Computed values

When CsC2N3 (P1) is calculated with PBEsol, the V/N is 16.0 A^3/atom.
We ran HSE06 on HfCdF6 (No. 225) and found that its V/N is 19.0 A^3/atom.
When Hf2LiN2Cl2 (No. 166) is calculated with r2SCAN, the V/N is 15.8 A^3/atom.
We ran r2SCAN on ScLi3O3 (No. 193) and found that its V/N is 11.3 A^3/atom.
When Ga2Na2O3 (No. 12) is calculated with r2SCAN, the V/N is 13.1 A^3/atom.
When MnB2 (manganese diboride) (No. 55) is calculated with r2SCAN, the V/N is 8.5 A^3/atom. As measured, MnB2 (P6/mmm) has a volume of 7.93 Å³/atom (diffraction).
We ran PBE on Pb2RbBr5 (No. 140) and found that its V/N is 35.2 A^3/atom. As measured, Pb2RbBr5 (I4/mcm) has a volume of 32.05 Å³/atom (diffraction).
When InScK2Se4 (No. 10) is calculated with r2SCAN+rVV10, the V/N is 26.5 A^3/atom.
When Pt2NaK3As4 (No. 2) is calculated with r2SCAN+rVV10, the V/N is 22.2 A^3/atom.
We ran PBE on ScRbSe2 (No. 166) and found that its V/N is 28.0 A^3/atom.
When SnAl2Se4 (No. 66) is calculated with r2SCAN+rVV10, the V/N is 25.4 A^3/atom.
We ran r2SCAN on K2Mg3Sn3O10 (C2/m) (no spin) and found that its V/N is 14.6 A^3/atom.
We ran r2SCAN+rVV10 on Fe2BeSe4 (No. 82) and found that its V/N is 21.6 A^3/atom.
We ran r2SCAN on NiMn2Ca3Si3 (No. 129) and found that its V/N is 19.9 A^3/atom.
We ran r2SCAN+rVV10 on Ni (nickel) (ISPIN = 1) and found that its V/N is 10.3 A^3/atom. Experimentally, Ni (Fm-3m) has a volume of 10.94 Å³/atom (293 K, diffraction).
We ran r2SCAN on B7C2N7 (No. 160) and found that its V/N is 5.9 A^3/atom.
We ran LDA on VCdTlO4 (No. 9) and found that its V/N is 16.6 A^3/atom.
We ran r2SCAN on Cr3Si-type V3As and found that its V/N is 13.0 A^3/atom.
When TmMgSn (I4/mmm) is calculated with r2SCAN, the V/N is 24.6 A^3/atom.
We ran r2SCAN+U on OsMnF7 (No. 156) and found that its V/N is 16.3 A^3/atom.
We ran PBE on IrTi6Sb (No. 200) and found that its V/N is 16.7 A^3/atom.
We ran r2SCAN on PdSr (No. 62) and found that its V/N is 27.1 A^3/atom.
When Sr2HfZrO6 (Fm-3m) is calculated with HSE06, the V/N is 14.1 A^3/atom.
When TlMn2AsTe (No. 129) is calculated with r2SCAN+rVV10, the V/N is 25.4 A^3/atom.